DFT results

| Formula | Symmetry | System | Method | Remark | Calculated E_gap [eV] | measured |
|---|---|---|---|---|---|---|
| cubic H8N2ClF | F-43m, cubic | at 2.5 GPa | HSE06 | - | 7.53 | - |
| trigonal Re2Nb2S5Te3 | P3m1, trigonal | +1% biaxial strain in the (0001) plane | HSE06+D3(BJ) | - | 0.00 | - |
| La2NiCuGe2 | P-6m2 | - | PBEsol+DMFT | - | 0.00 | - |
| orthorhombic RhIrMoTa | Pmmm, orthorhombic | on the lattice of WMoIrRh | PBEsol | - | 0.00 | - |
| cubic In7Te | Fm-3m, cubic | -1.5% uniaxial strain along [110] | HSE06 | - | 0.00 | - |
| monoclinic MoNi2Te6 | C2/m, monoclinic | - | HSE06 | not the ground state | 0.00 | - |
| tetragonal TaAs | I41md, tetragonal | -1% uniaxial strain along [100] | HISS | - | 0.00 | - |
| CdZn3O4 | R-3m | +1% biaxial strain in the (0001) plane | r2SCAN | - | 0.83 | CdZn3O4 (alloy, P63mc): band gap = 2.46 eV (film, near-band-edge luminescence) |
| tetragonal Mo8Nb | I4/mmm, tetragonal | -1% biaxial strain in the (001) plane | HSE06 | - | 0.00 | - |
| cubic Ru2Ba2O7 | Fd-3m, cubic | on the lattice of Ca2Ru2O7 | LDA | - | 0.00 | - |
| cubic AgRb2AsF6 | Fm-3m, cubic | - | HSE06 | - | 3.74 | - |
| tetragonal CdKRbO2 | I4mm, tetragonal | -3% biaxial strain in the (001) plane | PBEsol+D3(BJ) | - | 1.59 | - |
| MoSi2-type AlCr2 | - | at 2 GPa | PBEsol | - | 0.00 | - |
| monoclinic Al2SeSCl2 | Pm, monoclinic | +2.4% uniaxial strain along [010] | MN12-SX | - | 4.67 | - |
| SmNiO3 | Pm-3m | started as P4/mmm | rVV10+U+SOC | - | 0.00 | - |
| orthorhombic BiAgSb2Te4 | Pmmm, orthorhombic | - | r2SCAN | - | 0.00 | - |
| clinopyroxene MnGeO3 | - | spins alternating (001) planes | B1WC | - | 2.08 | - |
| tetragonal Al4InAs4Sb | I-4m2, tetragonal | - | rev-vdW-DF2 | - | 0.91 | - |
| triclinic C10H4Cl2N2S | P-1, triclinic | - | HSE06+D3 | - | 2.39 | - |
| β-FeBiO3 | Pnma, orthorhombic | - | PBEsol+DMFT | not the ground state | 3.15 | - |
| trigonal Sn2TaHf3 | P-3m1, trigonal | - | HSE06 | - | 0.00 | - |
| cubic Ti3MgN | Pm-3m, cubic | - | HSE06 | - | 0.00 | - |
| tetragonal PbAg2BeSe4 | I-4, tetragonal | - | r2SCAN-L | doubtful: the gap is so narrow that the bands may be crossed or inverted | 0.03 | - |
| hexagonal Al3Ni | P63/mmc, hexagonal | - | HSE03 | - | 0.00 | Al3Ni (Pnma): band gap = 0 eV (metallic, no gap) |